Calculated properties

Measurements on Co2P (Pnma) find a = 5.67 Å (oP12, on the paper's own axes) and a density of 7.55 g/cm³ (X-ray).
Task: estimate the GGA-PBEsol result for Co₂P [#62].
Answer: cell length a 5.411 Å, b-axis length 3.469 Å, length of lattice vector c 6.532 Å, density 8.064 g/cc, ⟨dNN⟩ 2.164 Å and minimum first-shell coordination distance d_min of Co 2.127 Å

Q: What does GGA-PBEsol give for HfSnO₄ [#166]?
A: The cell length a is 3.518 Å, the length of lattice vector c is 18.11 Å, the density is 9.273 g/cc, the ⟨dNN⟩ is 2.171 Å, the minimum first-shell coordination distance d_min of Sn is 2.176 Å and the d_max from Sn to its first coordination shell is 2.264 Å.

Task: estimate the GGA-PBEsol result for In₅Al₂N₇ [#5] (+0.8% biaxial strain in the (001) plane).
Answer: cell length a 10.85 Å, b-axis length 4.839 Å, length of lattice vector c 7.506 Å, density 6.171 g/cc, ⟨dNN⟩ 2.012 Å and minimum first-shell coordination distance d_min of In 2.143 Å

Q: What does GGA-PBEsol give for FeCoNi [#156] (+3% uniaxial strain along [0001])?
A: The cell length a is 2.442 Å, the length of lattice vector c is 6.280 Å, the density is 8.881 g/cc, the ⟨dNN⟩ is 2.442 Å, the minimum first-shell coordination distance d_min of Ni is 2.442 Å and the d_max from Ni to its first coordination shell is 2.522 Å.

Task: estimate the r²SCAN result for HfMo₃N₄ [#164] (-4.5% biaxial strain in the (0001) plane).
Answer: cell length a 2.768 Å, length of lattice vector c 11.74 Å, density 11.13 g/cc, ⟨dNN⟩ 2.152 Å, minimum first-shell coordination distance d_min of N 2.133 Å and d_max from N to its first coordination shell 2.234 Å

Task: estimate the GGA-PBEsol result for IrNi₃GeSi₃ [#6] (+1.5% biaxial strain in the (001) plane).
Answer: cell length a 5.304 Å, b-axis length 3.441 Å, length of lattice vector c 5.717 Å, density 8.358 g/cc, ⟨dNN⟩ 2.327 Å and minimum first-shell coordination distance d_min of Ge 2.322 Å

Q: What does DFT-LDA give for ordered Hf₀.₅Zr₀.₅N [#187] (-1.6% biaxial strain in the (0001) plane)?
A: The cell length a is 3.072 Å, the length of lattice vector c is 5.427 Å, the density is 11.15 g/cc, the ⟨dNN⟩ is 2.227 Å, the minimum first-shell coordination distance d_min of Zr is 2.246 Å and the d_max from Zr to its first coordination shell is 2.246 Å.

Experimentally, unstrained CoFe (phase not stated) has a density of 8.3 g/cm³ (Permendur, nominal 50% Co).
Task: estimate the GGA-PBE result for CoFe [#38] (-1.5% uniaxial strain along [001]).
Answer: cell length a 2.856 Å, b-axis length 4.016 Å, length of lattice vector c 11.87 Å, density 8.403 g/cc, ⟨dNN⟩ 2.420 Å and minimum first-shell coordination distance d_min of Fe 2.413 Å

Experimentally, Ni4B3 (C2/c) has a = 6.428, b = 4.88, c = 7.819 Å (crystal structure refinement, on the paper's own axes) and a density of 7.43 g/cm³ (monoclinic, theoretical density from lattice).
Q: What does GGA-PBEsol give for monoclinic Ni₄B₃?
A: The cell length a is 6.310 Å, the b-axis length is 4.828 Å, the length of lattice vector c is 7.766 Å, the density is 7.665 g/cc, the ⟨dNN⟩ is 1.970 Å and the ∠(a, c) of the conventional cell is 101.9 °.

Q: What does rVV10 give for AlB₃N₄ [#38]?
A: The cell length a is 2.653 Å, the length of lattice vector c is 9.434 Å, the density is 2.341 g/cc, the ⟨dNN⟩ is 1.519 Å, the minimum first-shell coordination distance d_min of N is 1.367 Å and the d_max from N to its first coordination shell is 1.670 Å.

Task: estimate the GGA-PBE result for FeCoAgPb [#216].
Answer: cell length a 6.444 Å, density 10.67 g/cc, ⟨dNN⟩ 2.790 Å, minimum first-shell coordination distance d_min of Ag 2.790 Å and d_max from Ag to its first coordination shell 2.790 Å

Measurements on HfTiO4 (Pbcn) find a density of 7.21 g/cm³.
Task: estimate the GGA-PBEsol result for HfTiO4 [Pmn21].
Answer: cell length a 3.882 Å, b-axis length 6.208 Å, length of lattice vector c 9.223 Å, density 4.338 g/cc, ⟨dNN⟩ 1.883 Å and minimum first-shell coordination distance d_min of Hf 1.946 Å

Task: estimate the GGA-PBEsol result for GaAl₆Sb₇ [#119] (-0.5% biaxial strain in the (001) plane).
Answer: cell length a 4.340 Å, length of lattice vector c 43.24 Å, density 4.420 g/cc, ⟨dNN⟩ 2.662 Å, minimum first-shell coordination distance d_min of Sb 2.652 Å and d_max from Sb to its first coordination shell 2.666 Å

Q: What does GGA-PBEsol give for ordered Mg₀.₅Zn₀.₅SnO₃ [#146] (-1.2% biaxial strain in the (0001) plane)?
A: The cell length a is 5.228 Å, the length of lattice vector c is 14.24 Å, the density is 6.251 g/cc, the ⟨dNN⟩ is 2.027 Å, the minimum first-shell coordination distance d_min of Zn is 2.022 Å and the d_max from Zn to its first coordination shell is 2.022 Å.

As measured, unstrained CaPd2As2 (ThCr2Si2-type, collapsed tetragonal, I4/mmm) has a = 4.282, c = 10.088 Å (powder XRD).
Q: What does r²SCAN give for CaPd₂As₂ [#139] (-1.5% biaxial strain in the (001) plane)?
A: The cell length a is 4.240 Å, the length of lattice vector c is 10.39 Å, the density is 7.156 g/cc, the ⟨dNN⟩ is 2.639 Å, the minimum first-shell coordination distance d_min of Ca is 3.240 Å and the d_max from Ca to its first coordination shell is 3.354 Å.

Q: What does GGA-PBEsol give for In₃GaAl₂N₆ [#156] (+0.75% uniaxial strain along [1-100])?
A: The cell length a is 3.342 Å, the length of lattice vector c is 32.70 Å, the density is 5.827 g/cc, the ⟨dNN⟩ is 1.979 Å, the minimum first-shell coordination distance d_min of Ga is 1.925 Å and the d_max from Ga to its first coordination shell is 2.018 Å.

Task: estimate the GGA-PBE result for FeCu₃Al₂ [#62].
Answer: cell length a 7.048 Å, b-axis length 2.661 Å and length of lattice vector c 16.34 Å

Task: estimate the GGA-PBEsol result for TaMnB₂ [#38] (-0.75% biaxial strain in the (010) plane).
Answer: cell length a 3.003 Å, b-axis length 3.175 Å, length of lattice vector c 8.081 Å, density 11.10 g/cc, ⟨dNN⟩ 2.028 Å and minimum first-shell coordination distance d_min of B 1.785 Å

Task: estimate the rev-vdW-DF2 result for Sn3S2Se [C2/m].
Answer: cell length a 11.63 Å, b-axis length 4.141 Å, length of lattice vector c 12.49 Å, density 5.513 g/cc, ⟨dNN⟩ 2.652 Å and ∠(a, c) of the conventional cell 90.09 °

Task: estimate the PBE+D3(BJ) result for NiSbTe₄ [#10] (+1.6% biaxial strain in the (010) plane).
Answer: cell length a 5.342 Å, b-axis length 3.947 Å, length of lattice vector c 7.525 Å, density 7.238 g/cc, ⟨dNN⟩ 2.700 Å and minimum first-shell coordination distance d_min of Sb 3.019 Å

Q: What does GGA-PBEsol give for YSc₂In₂N₅ [#166] (R-3m order with 0% unlike pairs)?
A: The cell length a is 3.280 Å, the length of lattice vector c is 39.78 Å, the density is 6.431 g/cc and the ⟨dNN⟩ is 2.292 Å.

Task: estimate the GGA-PBEsol result for In₅N₂P₂As [#119] (+1% biaxial strain in the (001) plane).
Answer: cell length a 3.984 Å, length of lattice vector c 27.23 Å, density 5.680 g/cc, ⟨dNN⟩ 2.364 Å, minimum first-shell coordination distance d_min of P 2.509 Å and d_max from P to its first coordination shell 2.511 Å

Q: What does GGA-PBEsol give for ordered PbZr₀.₅Ti₀.₅O₃ [#107] (+0.8% uniaxial strain along [001])?
A: The cell length a is 5.658 Å, the length of lattice vector c is 8.362 Å, the density is 8.059 g/cc, the ⟨dNN⟩ is 2.048 Å, the minimum first-shell coordination distance d_min of Pb is 2.540 Å and the d_max from Pb to its first coordination shell is 2.872 Å.

Task: estimate the GGA-PBEsol result for Re4As6S3 [R3m] (-2% uniaxial strain along [11-20]).
Answer: cell length a 6.962 Å, length of lattice vector c 17.21 Å, density 9.017 g/cc, ⟨dNN⟩ 2.378 Å, minimum first-shell coordination distance d_min of S 2.316 Å and d_max from S to its first coordination shell 2.332 Å

Task: estimate the GGA-PBE result for Sr₂TiNbO₆ [#123].
Answer: cell length a 4.003 Å, length of lattice vector c 7.996 Å, density 5.341 g/cc, ⟨dNN⟩ 2.145 Å, minimum first-shell coordination distance d_min of Nb 2.001 Å and d_max from Nb to its first coordination shell 2.012 Å

Q: What does DFT-LDA give for Ta₂Nb₂AsBi₃ [#5] (+1% biaxial strain in the (001) plane)?
A: The cell length a is 5.270 Å, the b-axis length is 12.33 Å, the length of lattice vector c is 5.184 Å, the density is 12.32 g/cc, the ⟨dNN⟩ is 2.719 Å and the minimum first-shell coordination distance d_min of Bi is 2.780 Å.

Q: What does PBE+U give for Sr₂MnSn₂O₇ [#113]?
A: The cell length a is 8.630 Å and the length of lattice vector c is 5.701 Å.

Q: What does PBE+U give for Ba5Fe2SbO10 [I4/mmm]?
A: The cell length a is 5.564 Å and the length of lattice vector c is 19.52 Å.

Q: What does GGA-PBE give for KBa₃Cr₈As₈ [#2]?
A: The cell length a is 7.512 Å, the b-axis length is 7.863 Å and the length of lattice vector c is 8.747 Å.

Q: What does GGA-PBEsol give for ordered CuIn₀.₅Al₀.₅O₂ [#187] (+1% uniaxial strain along [0001])?
A: The cell length a is 3.057 Å, the length of lattice vector c is 23.31 Å, the density is 5.860 g/cc, the ⟨dNN⟩ is 1.904 Å, the minimum first-shell coordination distance d_min of Cu is 1.847 Å and the d_max from Cu to its first coordination shell is 1.857 Å.

Task: estimate the GGA-PBE result for Ca₂TiSiO₆ [#123] (-1.5% uniaxial strain along [001]).
Answer: cell length a 5.277 Å, length of lattice vector c 3.756 Å, density 4.003 g/cc, ⟨dNN⟩ 1.980 Å, minimum first-shell coordination distance d_min of Si 1.778 Å and d_max from Si to its first coordination shell 1.878 Å

Experiment gives GeO2 (α) a density of 6.239 g/cm³.
Q: What does GGA-PBE give for GeO2 [C2/c]?
A: The cell length a is 9.242 Å, the b-axis length is 5.064 Å, the length of lattice vector c is 9.255 Å, the density is 3.498 g/cc, the ⟨dNN⟩ is 1.751 Å and the ∠(a, c) of the conventional cell is 113.5 °.